We ran HSE on cubic Fe13Ge3 in Pm-3m (+1.5% axial strain along [110] at fixed cross-section) and found that its near-Fermi-level density of states (DOS, window half-width ≈ 0.4 eV) is 0.329 states/eV per atom, its spin polarisation in the vicinity of the Fermi level is -29.19 % and its maximum spin magnetic moment on a single atom is 3.110 Bohr magnetons. We ran HSE on monoclinic Sr2ScRuO6 in C2/m and found that its atomic volume is 12.6 Å^3/atom. When In7GaSe4S4 in P3m1 (+1.5% uniaxial strain along [0001], other dimensions held) is calculated with HSE06+D3, the calculated direct gap Eg,dir is 1.539 eV. We ran r²SCAN on orthorhombic TaNb in Pmm2 and found that its atomic volume is 18.0 Å^3/atom. We ran r²SCAN on monoclinic Pb3Sn2BeTe6 in C2/m and found that its CBM effective mass is 0.17 m_0. When FeAg3F7 in Cmmm is calculated with GGA-PBEsol, the calculated band gap is 0.00 eV. We ran LDA on tetragonal Bi2O2Se in I4/mmm (under uniaxial strain of -1.5% in the [100] direction) (remark: doubtful: the gap is so narrow that the bands may be inverted) and found that its directional harmonic mean hole mass ⟨1/mh*⟩⁻¹ is 0.423 m_0. When unstrained Bi2O2Se (I4/mmm) is measured, the hole mass is 2.41 m_e (single crystal, longitudinal, ARPES). When rhombohedral MnAgF6 in R-3 is calculated with LDA, the magnetic moment per atom is 0.25 μB per atom. We ran r²SCAN on orthorhombic AuZnGa2 in Cmcm (keeping the CuZnGa2 lattice) and found that its average nearest-neighbor distance is 2.433 Å and its average Au-site bond length (9 nearest neighbors) is 2.565 Å. We ran LDA on tetragonal HfTa2Fe3 in P4/mmm and found that its C13 is 176.5 GPa, its C33 is 339.8 GPa, its C44 is 65.07 GPa, its maximum spin magnetic moment on a single atom is 0.803 Bohr magnetons, its magnetocrystalline anisotropy per atom (positive favours an easy axis over an easy plane) is 0.033 meV per atom and its uniaxial magnetocrystalline anisotropy constant Ku (positive for easy axis) is 0.387 MJ/m³. We ran r²SCAN+rVV10 on NbTiSe4 in Cmmm (remark: doubtful: it includes the strain energy of another functional's geometry) and found that its formation energy is -0.96 eV/atom. We ran SOGGA on orthorhombic NbIrCo2 in Amm2 and found that its near-Fermi-level density of states (DOS, window half-width ≈ 0.2 eV) is 0.832 states/eV per atom. When Sr2ReCdO6 in Fm-3m is calculated with GGA-PBEsol, the atomic volume is 13.7 Å^3/atom. When triclinic Mg4Sn3GeAs8 in P1 (under uniaxial strain of -1% in the [001] direction) is calculated with HSE, the calculated band gap is 1.44 eV. When orthorhombic CIF3 in Cmc2_1 (+1.5% isotropic strain within the (010) plane) is calculated with HSE06+D3, the calculated direct gap Eg,dir is 4.797 eV, the strain energy is -0.317 meV per atom and the avg. in-plane stress (+ = tension) is 0.141 GPa. When rhombohedral CaCuCl6 in R-3 is calculated with GGA-PBEsol, the atomic volume is 22.4 Å^3/atom.